First-principles data

With the study of a defect (r2SCAN+rVV10, along one configuration coordinate), we obtain for N on O's site in SiOSe3 (P31) a room-temperature spectral width of the acceptor emission of 0.34 eV and a total Huang-Rhys (HR) factor of the defect centre of 9.9.
Calculations on InS (P63/mmc, hexagonal) with HSE06 yield a calculated Eg (direct) of 1.69 eV. When InS (Pnnm) is measured, the smallest direct gap is 2.45 eV (single crystal, 290 K, electroreflectance).
Calculations on CsInB2N2 (R-3m) with r2SCAN+rVV10 yield a magnetic moment per atom of 0.01 μB/atom.
Calculations on GaC2H6TeCl (P1) with r2SCAN+rVV10 yield a crystallographic density Dx of 2.76 g cm⁻³, a decomposition energy ΔEd (compound minus competing phases) of 27 meV atom⁻¹ and a crystal binding energy relative to isolated atoms of 3.68 eV atom⁻¹.
Calculations on pilsenite (Bi4Te3) (R-3m, rhombohedral) with r2SCAN+D4 yield a shear modulus of elasticity of 20 GPa and an E-modulus of 51 GPa.
With r2SCAN+rVV10, we obtain for KTi5O4 (P63mc, hexagonal) a magnetic moment per atom of 0.00 μB/atom.
Calculations on Pd17Tl7 (P4/mmm, tetragonal) with r2SCAN yield a magnetic moment per atom of 0.00 μB/atom.
Calculations on the (111) surface of Th2Cr2C3 (C2/m) (no spin) with PBEsol yield an E_vac − EF of 3.35 eV.
Calculations on Ti4Ge3Sb5 (P-42m, tetragonal) with r2SCAN yield a shear modulus of elasticity of 77 GPa and an E-modulus of 184 GPa.
Calculations on ReCo (P-6m2, hexagonal) with r2SCAN yield a crystallographic density Dx of 15.86 g cm⁻³, a decomposition energy ΔEd (compound minus competing phases) of 183 meV atom⁻¹, a crystal binding energy relative to isolated atoms of 5.96 eV atom⁻¹ and a density of states at the Fermi energy of 0.74 per eV per atom.
With r2SCAN, we obtain for Sc3V6C8(2-1-12) (P-31m, trigonal) a specific surface energy of 1.83 J m⁻².
Calculations on the (114) surface of Mn5Ga2Si (I4/mmm) with r2SCAN yield a specific surface energy of 1.40 J m⁻².
With r2SCAN+rVV10, we obtain for Cu2WTe4 (P-42m) a crystallographic density Dx of 6.88 g cm⁻³ and a crystal binding energy relative to isolated atoms of 3.85 eV atom⁻¹.
With HSE06+D3, we obtain for BeSiP2 (I-42d, tetragonal) a magnetic moment per atom of 0.00 μB/atom.
With HSE06 with spin-orbit coupling, we obtain for Ca4MgSe5 (I4/m, tetragonal) a calculated energy band gap of 2.96 eV.
Calculations on Sr2BiGaS5(011) (Pnma, orthorhombic) with r2SCAN+rVV10 yield a specific surface energy of 0.41 J m⁻².